Simulation summary

We ran MACE-MPA-0 (machine-learned potential) on Y$_{6}$Fe$_{3}$Cu in #147 and found that its K$_{0}$ is 54 GPa. We ran MACE-MPA-0+D3(BJ) (machine-learned potential) on ordered InTe$_{0.25}$Se$_{0.5}$S$_{0.25}$ in #6 and found that its K$_{0}$ is 23 GPa. When AuCu$_{3}$ in #187 is calculated with EAM (force field), the K$_{0}$ is 127 GPa. Measurements on AuCu3 (Pm-3m) find a bulk modulus of 152 GPa. We ran SevenNet-l3i5 (machine-learned potential) on CdZnO2 in P3m1 and found that its K$_{0}$ is 110 GPa.